Computed values

According to GGA-PBE, a 2H-BaMnO3(11-20) slab (P63/mmc, hexagonal) (8.6 Å thick film) (remark: not the ground state) has a computed energy gap of 0.00 eV.
At the HSEsol level, the (11-20) surface of GaAlSbAs (R3m) (4.2 Å film) shows a computed energy gap of 2.18 eV.
At the GGA-PBEsol level, the (110) surface of gamma-CuI (F-43m) (10.6 Å film) shows a computed energy gap of 1.59 eV. As measured, bulk CuI (F-43m) has a band gap of 3.12 eV.
According to HSE06@PBE, BiSb3S3Te3 (Cm, monoclinic) has a computed energy gap of 0.51 eV.
At the PBEsol+D3(BJ) level, InGaSe2 (R3m) shows a computed energy gap of 0.18 eV.
At the PW91 level, the (100) surface of Sc5AlN6 (C2/m) (14.2 Å film) shows a computed energy gap of 0.22 eV.
At the HSE level, a nanosheet of W2S3Se (Cm, monoclinic) (3 monolayers) shows a computed energy gap of 1.49 eV.
According to r2SCAN+rVV10, a Ru2PtNi2Al5(110) slab (P4/mmm, tetragonal) (6.4 Å thick film) has a computed energy gap of 0.00 eV.